DFT-r2SCAN run on TaH (#180) finished: density = 14.63 g/cc, cohesive energy (E_coh) = 5.11 eV atom⁻¹, density of states at the Fermi level = 0.226 per eV per atom [experiment: TaH (phase not stated): density = 15.1 g/cm³ (298 K)]
r2SCAN+D4 run on LiI·H2O (#51) finished: ΔE_f = -1.23 eV atom⁻¹ [experiment: LiH2IO (Pm-3m): formation enthalpy = -590.5 kJ/mol (powder, 298.15 K, National Bureau of Standards evaluation of thermochemical measurements)]
DFT-r2SCAN run on WMoSe4 (P-6m2) finished: cell volume per atom = 24.0 Å3/atom
DFT-HSE06 run on Sr3(BO3)P (P63/mmc) finished: theoretical E_gap = 2.91 eV
DFT-r2SCAN run on ScTa3 (#225) finished: density = 12.91 g/cc, cohesive energy (E_coh) = 6.75 eV atom⁻¹, density of states at the Fermi level = 1.377 per eV per atom
r2SCAN+rVV10 run on NH4CdCl3-type RbSnI3 finished: cell volume per atom = 41.2 Å3/atom [experiment: volume = 41.84 Å³/atom (diffraction)]
DFT-r2SCAN run on KCuP3 (#65) finished: photon-energy span of the hyperbolic band = 0.00 eV, C* value in CIELAB colour space = 17, CIE 1976 lightness (L*) = 45, a* (redness/greenness) = 12, b* = -12, solar absorptivity of a planar surface = 75 %
phonons alone in r2SCAN, at 300 K run on CsNi2Sb2 (#12) finished: r2SCAN electron mean free path at 300 K = 5.7 nm
DFT-r2SCAN run on LuGe (Cmcm) finished: ω_p,min over all directions = 2.33 eV, ħω_p (largest principal component) = 6.23 eV, r.m.s. velocity on the Fermi surface = 6.23 10⁵ m/s, bulk resistivity times mean free path, ρ_0λ = 17.1 10⁻¹⁶ Ω m², ρ × λ (best axis) = 7.9 10⁻¹⁶ Ω m², resistivity scaling figure of merit ρ_0 × λ (worst axis) = 59.6 10⁻¹⁶ Ω m²
DFT-r2SCAN run on VO2F (#9) finished: cell volume per atom = 12.3 Å3/atom
r2SCAN+rVV10 run on CuMnP2S6 (#5) finished: maximum magnetic moment on an individual atom = 4.17 Bohr magnetons, spontaneous magnetization = 0.00 T, energy gain of the FM state over the most stable alternative spin configuration = -12 meV per magnetic atom
r2SCAN+rVV10 run on Sc3CuN (#221) finished: maximum magnetic moment on an individual atom = 0.14 Bohr magnetons, spontaneous magnetization = 0.17 T, unsigned degree of spin polarisation at E_F = 60 %, energy gain of the FM state over the most stable alternative spin configuration = 20 meV per magnetic atom
DFT-HSE06 run on NaReN2 (#11) finished: theoretical E_gap = 0.00 eV
an optimally tuned hybrid (PBE-based, with a spin-orbit correction) run on CdZnGe2O6 (#146) finished: theoretical difference between the minimum direct gap and the fundamental gap with the optimally tuned hybrid functional = 0.11 eV
r2SCAN, averaged at 300 K run on NaMg2InS4 (#65) finished: direction-averaged hole mass = 1.02 mₑ
DFT-r2SCAN run on Ba4Sb5Br2 (#139) finished: energy width ΔE of the transparent range above the lowest plasmon resonance = 0.00 eV, photon-energy span of the hyperbolic band = 2.10 eV, C* value in CIELAB colour space = 34, CIE 1976 lightness (L*) = 77, a* (redness/greenness) = 2, b* = 34